According to PBE, monoclinic PtNiCu2 [C2/m, monoclinic] (biaxially strained by -1.5% in the (010) plane) has a longest Ni bond length in the first coordination shell of 2.711 Å and a perpendicular strain ε⊥ along the (010) normal of 1.344 %. At the LAK level, Ruddlesden-Popper Sr2TiO4 (biaxially strained by +1% in the (110) plane) (remark: doubtful) shows an electron effective mass m* of 0.70 m_0. According to r2SCAN, In2Al8P5Sb5 [Cm] (+1.5% uniaxial strain along [010]) has a longest In bond length in the first coordination shell of 2.795 Å and an average lateral strain of -0.380 %. Measurements on Sr3Ru2O7 (I4/mmm) find a volume of 12.96 Å³/atom (diffraction). According to MACE-MPA-0 (machine-learned potential), Ruddlesden–Popper Sr3Ru2O7 [I4/mmm, tetragonal] has a volume per atom of 13.5 Å^3/atom.